DFT results

NiPtCoFe (space group Pmmm, no. 47), -1% [010] uniaxial strain by DFT-PBEsol => V/N 11.9 Å³ per atom
Au4NiIn2Sn (space group Pmm2) by DFT-PBE => V/N 20.3 Å³ per atom
B1 sodium bromide, (001) plane strained biaxially by -2.4% by LAK => V/N 24.7 Å³ per atom [observed: unstrained NaBr (Fm-3m): volume 26.64 Å³/atom (diffraction)]
InCdTeSe (space group P4/mmm, no. 123), +1.5% [110] uniaxial strain by PBE+D4 => V/N 26.5 Å³ per atom